monoclinic ordered TiSi$_{0.75}$Ge$_{0.25}$ in P2/m, (001)-plane biaxial strain: +1.2%
functional: revPBE
D(E) averaged from about 0.2 eV below to about 0.2 eV above E$_F$: 0.565 states/eV per atom
strain energy: 2.182 meV per atom
mean biaxial stress (tension positive): 1.721 GPa

trigonal CrMnTe$_2$ in P$\bar{3}$m1
functional: AM05
magnetization M: 1.8 μB per atom

HfTiO4 in P-4m2
functional: BLYP
calculated bandgap energy: 2.4 eV
observed: HfTiO4 (orthorhombic, Pbcn): optical gap = 3.42 eV (nanostructure, nanocrystalline sputtered film, allowed indirect transition, optical transmission)

NbMoS2Se2 in P-6m2, -1.5% biaxial strain in the (0001) plane
functional: DFT (LDA)
D(E) averaged from about 0.2 eV below to about 0.2 eV above E$_F$: 0.500 states/eV per atom

ordered In$_{0.5}$Ga$_{0.5}$Se, isolated sheet, +2% uniaxial strain along the shortest lattice vector
functional: DFT (LDA)
remark: doubtful
valence band maximum below the vacuum level: 6.1 eV

orthorhombic TiTaNb$_5$Ru$_7$ in Amm2, +2% strain applied along the [100] axis
functional: DFT-r2SCAN
D(E) averaged from about 0.4 eV below to about 0.4 eV above E$_F$: 0.815 states/eV per atom

body-centered cubic Na
functional: PBEsol+D3(BJ)
atomic volume: 33 Å^3/atom
observed: volume = 37.71 Å³/atom (5 K, diffraction)

orthorhombic InAl$_5$Sb$_6$ in C222
functional: DFT-PBEsol
atomic volume: 30 Å^3/atom

tetragonal FePtNi$_6$ in P4/mmm, (001)-plane biaxial strain: -3%
functional: WC
magnetization M: 0.8 μB per atom

dhcp Ag, (0001)-plane biaxial strain: +1.2%
functional: vdW-DF-cx
remark: doubtful
strain energy: 2.582 meV per atom

orthorhombic TiPdSi$_2$ in Pmc2$_1$
functional: PET-MAD-S 1.6 (machine-learned potential)
remark: without LO-TO splitting
highest phonon wavenumber at q = 0 (without LO–TO splitting): 444 cm⁻¹

cubic VCo$_2$Al in Fm$\bar{3}$m
functional: DFT-r2SCAN
atomic volume: 12 Å^3/atom